DFT (LDA) gives hexagonal BaGa2Pt3 (P6/mmm, #191) a volume per atom of 18.2 Å3/atom.
DFT-r2SCAN predicts that hexagonal CuSiY (P63/mmc, #194) has a volume per atom of 18.6 Å3/atom. Experimentally, it has a volume of 18.49 Å³/atom (diffraction).
DFT-r2SCAN predicts that orthorhombic SrNb2O6 (strontium metaniobate) (Pbcn, #60) has a volume per atom of 13.4 Å3/atom. Measurements on SrNb2O6 (P21/c) find a volume of 13.18 Å³/atom (diffraction).
DFT-r2SCAN predicts that triclinic Bi16MoO56Sn15 (P-1, #2) has a volume per atom of 13.8 Å3/atom.
r²SCAN+rVV10 gives LaRhI (P-3m1) a volume per atom of 31.4 Å3/atom.
DFT-r2SCAN gives rhombohedral InP3 (indium triphosphide) (R-3m, #166) a volume per atom of 20.4 Å3/atom. Experiment gives it a volume of 19.79 Å³/atom (diffraction).
r²SCAN+rVV10 gives cubic indium germanate a volume per atom of 10.4 Å3/atom. As measured, In2Ge2O7 (C2/m) has a volume of 12.54 Å³/atom (diffraction).
r²SCAN+rVV10 predicts that orthorhombic InSm2Te (Cmcm, #63) has a volume per atom of 29.8 Å3/atom.